DFT results

Within PBEsol, Sc$_2$InAlN$_4$ in Pmmm, orthorhombic (pressurized to 10 GPa) is found to have a cell volume per atom of 10 Å^3/atom.
BaAl2SnO6 in R3 was studied in MACE-MPA-0 (machine-learned potential), where its C$_{44}$ equals 44.83 GPa, its Voigt-Reuss-Hill Poisson ratio ν$_{VRH}$ equals 0.300, its speed of sound (longitudinal, polycrystalline) equals 6.325 km/s, its transverse wave speed c$_T$ in a polycrystalline solid equals 3.382 km/s and its θ$_D$^el equals 494.0 K.
Measurements on PbTiO3 (P4mm) find a static permittivity of 200 (ceramic, approximate). macedonite (lead titanate) was studied in PBEsol (remark: doubtful), where its static k value equals 78.
Within PBE+D3(BJ), trigonal Te in P3121 (+2% biaxial strain in the (0001) plane, other dimensions held) is found to have an energy relative to the unstrained structure of 5.247 meV/atom and a mean in-plane stress σ$_∥$ (positive = tensile) of 1.238 GPa.
Measurements on CsF (Fm-3m) at ambient pressure find a volume of 27.11 Å³/atom (diffraction). rock-salt CsF in Fm-3m (at 3 GPa) was studied in r²SCAN, where its cell volume per atom equals 25 Å^3/atom.
Within HSE06@PBE, Ge3N4 in I-43d is found to have a theoretical minimum vertical band gap of 2.888 eV.
Within LDA, Fe$_2$Ni$_3$Zn in P4/mmm, tetragonal (remark: doubtful: it includes the strain energy of another functional's geometry) is found to have a ΔH$_f$ of 0.1 eV per atom.
Within r²SCAN, Al$_2$PAs in Cm, monoclinic is found to have a theoretical minimum vertical band gap of 2.073 eV.
Ti$_3$Ta$_2$Al$_{11}$ in P4mm, tetragonal was studied in PBEsol, where its cell volume per atom equals 16 Å^3/atom.
Within LDA+U, HfVO4 in Pmmn (at 8 GPa) is found to have a magnetic moment of 0.2 μB per atom.
Within PBE, CoNi2Zr4P8 in P-4m2 is found to have a lattice parameter along the a axis of 3.595 Å and a cell parameter along the c axis of 17.64 Å.
Within PBEsol, MnP-type nickel monosilicide is found to have an electronic density of states near the Fermi level (within about 0.2 eV) of 0.257 states/eV per atom and a total-energy difference E − E_P213 of -84.99 meV/atom.